Simulation summary

With DFT-PBEsol, we obtain for a $\mathrm{Ir_{Ti}}$ center in titanium dioxide-II [Pbcn] (1 in 8) a theoretical widest gap near the Fermi level of 0.932 eV and a theoretical gap between filled and empty levels of 0.000 eV. In the lab, TiO2 (Pbcn) shows an optical gap of 3.18 eV (nanostructure, roughly, taken as an indirect gap, at an unstated temperature, by EELS and diffuse reflectance, on a nanocrystalline powder).
With PBEsol+DMFT, we obtain for Pb substituting for Fe in K2TlFeO4 [I-4] (1 in 4) (remark: not the ground state) a largest lasting moment of a d shell in the paramagnet of 4.615 μB and a largest instantaneous moment of a d shell of 4.652 μB.
Calculations on a (11$\bar{2}$0)-oriented film of Co$_2$Ni$_7$ (about 8 Å thick ({211} on the underlying cubic axes), with Al for the outermost Ni) with DFT-HSE06 yield a theoretical band gap of 0.00 eV.
Calculations on the (101) face of WPt$_5$Cu$_4$ [P4/mmm] (10.9 Å film) with DFT-PBEsol yield a work function of 5.10 eV.
Calculations on a neutral $\mathrm{Li_{i}}$ center in LaOH [R$\bar{3}$m] (24-atom cell) with r2SCAN+D3(BJ) yield a net spin moment of the cell of 1 μB and a largest spin moment on one atom of 0.034 μB.
Calculations on the (100) surface of SrMnIrP2 [I-4m2] (5.9 Å film) with DFT-r2SCAN (remark: doubtful: it includes the strain energy of another functional's geometry) yield a surface energy of 1.10 J/m2.
Calculations on a $\mathrm{Cu_{Ag}}$ center (site 2 of 2) in LaAg$_5$F$_8$ [I$\bar{4}$m2] (1 in 10) with DSH yield a theoretical widest gap near the Fermi level of 3.833 eV and a theoretical gap between filled and empty levels of 3.833 eV.
Calculations on the (100) face of MgPbSe$_2$ [C2/m] (16.2 Å film) with HSE12 yield a theoretical band gap of 1.68 eV.
With r2SCAN+SOC, we obtain for a $\mathrm{Ge_{In}}$ center in CuHg$_2$InS$_4$ [Pmn2$_1$] (1 in 4) a substitution energy of 1.91 eV.
With DFT (LDA), we obtain for ordered Sn$_{0.75}$Si$_{0.25}$STe [P1] (remark: doubtful: it includes the strain energy of another functional's geometry) an energy of formation of -0.22 eV/atom.
Calculations on a neutral Zr vacancy (site 4 of 4) in ScZr4Ni5Sn5 [R3m] (45-atom cell) with r2SCAN+rVV10 yield a density of states within about 0.4 eV of the Fermi level of 0.548 states/eV per atom.
With DFT-r2SCAN, we obtain for the (11$\bar{2}$0) face of LaPdAuAg [R3m] (6.9 Å film) a work function of 3.79 eV.
With r2SCAN+rVV10, we obtain for a $\mathrm{Bi_{S}}$ center in 2H-niobium disulfide [P6$_3$/mmc] (1 in 16) a lattice constant a of 3.321 Å, a lattice constant c of 12.29 Å, a mean distance from the doped site to its 3 nearest neighbours of 3.009 Å and a change in volume per atom of 0.978 %.
Calculations on a neutral $\mathrm{Sn_{i}}$ center in Ba$_2$ScSnO$_6$ [Fm$\bar{3}$m] (30-atom cell, from the pure elements) with r2SCAN+SOC (remark: doubtful: it includes the strain energy of another functional's geometry) yield a defect formation energy of 0.94 eV.
With PET-MAD-S 1.6 (machine-learned potential), we obtain for a neutral $\mathrm{Pt_{Ag}}$ center in PtAgCu$_6$ [P4/mmm] (32-atom cell, from the pure elements) a defect formation energy of -1.03 eV.
With rMS-RPBEl, we obtain for the Y₅AuTe₄ (001) surface [I4/m] (slab thickness = 12.1 Å) (remark: doubtful: it includes the strain energy of another functional's geometry) a surface energy of 0.44 J/m2.